Within HSE06, Ag2Cr2S6Sn (C2) is found to have a largest local spin magnetic moment μ_spin of 3.033 μ_B.

Within HSE06, IrO4Sr2 (P4/mmm) (-1% (100) biaxial strain) is found to have a largest local spin magnetic moment μ_spin of 1.758 μ_B. As measured, unstrained IrO4Sr2 (tetragonal layered perovskite, I41/acd) has an ordered moment of 0.208 μB (single crystal, for Ir, 4 K, single-crystal neutron diffraction).

Within r2SCAN, O8Sr2V3 (C2/m) is found to have a largest local spin magnetic moment μ_spin of 1.043 μ_B.

Within r2SCAN, IrO6RbSb (P312) (sheared by +5.4% between the [11-20] and [0001] axes) is found to have a largest local spin magnetic moment μ_spin of 1.519 μ_B, an E(ε) − E(0) of 2.041 meV per atom and a tangential stress of 0.667 GPa.

Within PBEsol, Rb2S6Tb3Tl (C2/m) (under an applied pressure of 1 GPa) is found to have a largest local spin magnetic moment μ_spin of 5.861 μ_B.

IrNb2O8Ru (Imm2) (biaxially strained by +1.5% in the (001) plane, cell otherwise fixed) was studied in r2SCAN+SOC, where its largest local spin magnetic moment μ_spin equals 0.729 μ_B and its maximum absolute local orbital moment equals 0.047 μ_B.

Cr2AgN (Pmmn) was studied in HSE12 (remark: not the ground state), where its largest local spin magnetic moment μ_spin equals 2.945 μ_B.

CrInPt2 (P4/mmm) (+1.2% (001) biaxial strain) was studied in HSE06 (remark: doubtful: the run may have ended in a false, metastable or unconverged electronic or spin state), where its largest local spin magnetic moment μ_spin equals 3.790 μ_B.

Mo6S8U (R-3) (+1% (10-10) biaxial strain) was studied in PBEsol+D3(BJ)-ATM (remark: doubtful: the result may have an error that comes from the set-up or the analysis), where its largest local spin magnetic moment μ_spin equals 1.998 μ_B.

NaCrHfTe4 (Cm) (spins ferromagnetic) was studied in MN15-L, where its largest local spin magnetic moment μ_spin equals 3.681 μ_B.

Within PBEsol, Ce2Pt4ZnSn3 (P-4m2) is found to have a largest local spin magnetic moment μ_spin of 0.684 μ_B, a near-Fermi-level density of states (DOS, window half-width ≈ 0.2 eV) of 2.260 states/eV per atom and a spin polarization P close to the Fermi level of 68.43 %.

Within PBEsol+SOC, CrLiTe2 (P-3m1) is found to have a largest local spin magnetic moment μ_spin of 3.027 μ_B and a maximum absolute local orbital moment of 0.039 μ_B. Experimentally, CrLiTe2 (P-3m1) has an ordered moment of 2.36 μB (for Cr, 4 K, neutron powder diffraction).

As2CaFeO6 (R3) was studied in LDA, where its largest local spin magnetic moment μ_spin equals 3.826 μ_B.

Within HSE06, Cs3RbRhO4 (Cm) (+3.6% shear strain between [010] and [100]) is found to have a largest local spin magnetic moment μ_spin of 1.705 μ_B, an E(ε) − E(0) of 1.311 meV per atom and a tangential stress of 0.322 GPa.

Within TPSS, O6V2Y (P-31m) is found to have a largest local spin magnetic moment μ_spin of 0.571 μ_B.

KRuBi2O6 (R3) was studied in HSE06, where its largest local spin magnetic moment μ_spin equals 2.052 μ_B.